{"compound": "La2FeGaO6", "space_group": "R-3", "method": "DFT (PBE)", "calculated density [g/cm³]": 6.722, "average nearest-neighbor distance ⟨dNN⟩ [Å]": 2.087, "unit cell dimension a [Å]": 5.628, "c [Å]": 13.49, "Ga-site bond length averaged over the 6 nearest neighbours [Å]": 2.007}
{"compound": "rhombohedral Zn₃CdMgSe₅", "space_group": "No. 160", "method": "DFT (PBE)", "calculated density [g/cm³]": 4.761, "average nearest-neighbor distance ⟨dNN⟩ [Å]": 2.515, "unit cell dimension a [Å]": 4.149, "c [Å]": 51.09, "Se-site bond length averaged over the 4 nearest neighbours [Å]": 2.547}
{"compound": "monoclinic MoPtPb₂H₁₂", "space_group": "No. 12", "method": "DFT (PBE)", "calculated density [g/cm³]": 6.280, "average nearest-neighbor distance ⟨dNN⟩ [Å]": 1.788, "unit cell dimension a [Å]": 5.859, "b [Å]": 7.152, "c [Å]": 9.068, "conventional-cell β [deg]": 93.06}
{"compound": "monoclinic WO₂", "space_group": "No. 14", "method": "DFT (PBE)", "calculated density [g/cm³]": 11.65, "average nearest-neighbor distance ⟨dNN⟩ [Å]": 2.044, "unit cell dimension a [Å]": 4.854, "b [Å]": 4.566, "c [Å]": 5.761, "conventional-cell β [deg]": 105.5, "observed": "density = 10.82 g/cm³ (MoO2 type, monoclinic, X-ray), a = 5.557, b = 4.899 Å (single crystal, 104 K, synchrotron single-crystal X-ray diffraction, on the paper's own axes)"}
{"compound": "InAlAsBi", "space_group": "R3m", "method": "DFT (PBE)", "calculated density [g/cm³]": 5.643, "average nearest-neighbor distance ⟨dNN⟩ [Å]": 2.608, "unit cell dimension a [Å]": 4.467, "c [Å]": 21.75, "Bi-site bond length averaged over the 4 nearest neighbours [Å]": 2.801}
{"compound": "orthorhombic WNbSi₄", "space_group": "No. 22", "method": "DFT (PBEsol)", "calculated density [g/cm³]": 7.731, "average nearest-neighbor distance ⟨dNN⟩ [Å]": 2.530, "unit cell dimension a [Å]": 4.669, "b [Å]": 8.294, "c [Å]": 8.633, "Nb-site bond length averaged over the 14 nearest neighbours [Å]": 2.823}
{"compound": "CuCrO2", "space_group": "R-3m", "method": "DFT (PBE)", "remark": "not the ground state", "calculated density [g/cm³]": 5.446, "average nearest-neighbor distance ⟨dNN⟩ [Å]": 1.897, "unit cell dimension a [Å]": 3.014, "c [Å]": 17.15, "Cu-site bond length averaged over the 2 nearest neighbours [Å]": 1.860, "observed": "a = 2.967, c = 17.021 Å (mcconnellite, powder, microwave fired, XRD)"}
{"compound": "tetragonal PdCaF₄", "space_group": "No. 140", "method": "DFT (PBEsol)", "calculated density [g/cm³]": 4.623, "average nearest-neighbor distance ⟨dNN⟩ [Å]": 2.048, "unit cell dimension a [Å]": 5.529, "c [Å]": 10.46, "Pd-site bond length averaged over the 4 nearest neighbours [Å]": 1.986, "observed": "density = 4.59 g/cm³ (KBrF4 type, pycnometry), a = 5.521, c = 10.57 Å (KBrF4 type)"}
{"compound": "rhombohedral Y₂O₃", "space_group": "No. 167", "method": "DFT (PBE)", "calculated density [g/cm³]": 5.078, "average nearest-neighbor distance ⟨dNN⟩ [Å]": 2.244, "unit cell dimension a [Å]": 5.804, "c [Å]": 15.19, "Y-site bond length averaged over the 6 nearest neighbours [Å]": 2.305, "observed": "Y2O3 (Ia-3): density = 5.01 g/cm³ (298 K)"}
{"compound": "rhombohedral SnZnAs₂", "space_group": "No. 160", "method": "PBE+D3(BJ)", "calculated density [g/cm³]": 5.520, "average nearest-neighbor distance ⟨dNN⟩ [Å]": 2.501, "unit cell dimension a [Å]": 4.150, "c [Å]": 20.21, "Zn-site bond length averaged over the 3 nearest neighbours [Å]": 2.431, "observed": "SnZnAs2 (I-42d): density = 5.53 g/cm³ (298 K, pycnometry)"}
{"compound": "trigonal GaSbBr", "space_group": "No. 164", "method": "PBE+D3(BJ)", "calculated density [g/cm³]": 5.715, "average nearest-neighbor distance ⟨dNN⟩ [Å]": 2.833, "unit cell dimension a [Å]": 4.147, "c [Å]": 10.59, "Br-site bond length averaged over the 3 nearest neighbours [Å]": 3.043}
{"compound": "cubic Ga₂PtLi", "space_group": "No. 225", "method": "DFT (PBEsol)", "calculated density [g/cm³]": 9.966, "average nearest-neighbor distance ⟨dNN⟩ [Å]": 2.644, "unit cell dimension a [Å]": 6.105, "Pt-site bond length averaged over the 8 nearest neighbours [Å]": 2.644, "observed": "a = 6.055 Å (diffraction)"}
{"compound": "4Hc-TaSe₂", "method": "r2SCAN+D3(BJ)", "calculated density [g/cm³]": 8.502, "average nearest-neighbor distance ⟨dNN⟩ [Å]": 2.593, "unit cell dimension a [Å]": 3.450, "c [Å]": 25.68, "d_min(Ta–any atom) [Å]": 2.591, "observed": "a = 3.436, c = 25.532 Å (diffraction); TaSe2 (α): density = 8.6 g/cm³"}
{"compound": "trigonal Ga₃PAsSb", "space_group": "No. 156", "method": "DFT-LDA", "calculated density [g/cm³]": 5.232, "average nearest-neighbor distance ⟨dNN⟩ [Å]": 2.415, "unit cell dimension a [Å]": 4.025, "c [Å]": 9.884, "Ga-site bond length averaged over the 4 nearest neighbours [Å]": 2.469}
{"compound": "monoclinic SnHfS₄", "space_group": "No. 11", "method": "DFT (PBEsol)", "calculated density [g/cm³]": 5.799, "average nearest-neighbor distance ⟨dNN⟩ [Å]": 2.561, "unit cell dimension a [Å]": 7.116, "b [Å]": 3.726, "c [Å]": 9.496, "conventional-cell β [deg]": 104.6}
{"compound": "rhombohedral Ir₃Ti₂Li₃B", "space_group": "No. 160", "method": "DFT (PBEsol)", "calculated density [g/cm³]": 10.31, "average nearest-neighbor distance ⟨dNN⟩ [Å]": 2.156, "unit cell dimension a [Å]": 5.545, "c [Å]": 12.77, "avg. 1NN shell distance (Ti site) [Å]": 2.732}